Calculated properties

1. MnFe₆(PO₄)₈ (Pm, no. 6): r²SCAN+U volume per atom 11 Å^3/atom
2. rubidium strontium manganese phosphide (Rb₂SrMn₄P₄) (R3̄m, no. 166): r²SCAN+rVV10 volume per atom 26 Å^3/atom
3. RhSbTeO₆ (P1̄, no. 2): r²SCAN+rVV10 volume per atom 12 Å^3/atom
4. molybdenum silicide (Mo₇Si₃) (Fmmm, no. 69): r²SCAN volume per atom 15 Å^3/atom
5. barium nickel oxide (Ba₅NiO₂) (C2/m, no. 12): r²SCAN volume per atom 45 Å^3/atom
6. vanadium boride (V₃B₄) (Immm, no. 71): r²SCAN volume per atom 8 Å^3/atom; vs expt.: volume = 8.62 Å³/atom (295 K, diffraction)
7. lithium indium selenide (LiInSe₂) (R3̄m, no. 166): r²SCAN volume per atom 22 Å^3/atom
8. NaFeGa4O8 (Pm): r²SCAN+U volume per atom 11 Å^3/atom
9. Sr2MoO4 (Cmce), no spin: r²SCAN+U volume per atom 14 Å^3/atom
10. potassium osmium niobium oxide (K₈Os₃Nb₅O₂₄) (Pm3̄m, no. 221): r²SCAN volume per atom 12 Å^3/atom
11. lead gold oxide (PbAu₂O₅) (P1̄, no. 2): r²SCAN+rVV10 volume per atom 16 Å^3/atom
12. Ga2Ge3Bi5 (Pm): r²SCAN+rVV10 volume per atom 30 Å^3/atom
13. NaCuVF7 (C2/c): r²SCAN+U volume per atom 14 Å^3/atom
14. nickel iron oxide (NiFe₂O₄) (Ima2, no. 46): HSE06 volume per atom 10 Å^3/atom
15. CaSi₂P₂O₂ (Fdd2, no. 43): r²SCAN volume per atom 18 Å^3/atom
16. MgScTaO5 (P21/c): r²SCAN+U volume per atom 13 Å^3/atom
17. platinum tungsten selenide (PtWSe₃) (R3̄m, no. 166): r²SCAN+rVV10 volume per atom 22 Å^3/atom
18. copper ruthenium oxide (Cu₂RuO₅) (P2/m, no. 10): r²SCAN volume per atom 10 Å^3/atom
19. CuMg4Ni3O8 (C2/m): r²SCAN+U volume per atom 9 Å^3/atom
20. titanium molybdenum nitride (Ti₂MoN₄) (Pnma, no. 62): r²SCAN volume per atom 10 Å^3/atom
21. barium neodymium silver telluride (BaNdAgTe₃) (Cmcm, no. 63): r²SCAN+rVV10 volume per atom 33 Å^3/atom
22. Ir2MnGa (P4/mmm): r²SCAN volume per atom 14 Å^3/atom
23. ordered Hf₀.₅Zr₀.₅Pt₃ (R3̄m, no. 166): r²SCAN volume per atom 16 Å^3/atom
24. indium niobium telluride (InNbTe₃) (P1̄, no. 2): r²SCAN+rVV10 volume per atom 31 Å^3/atom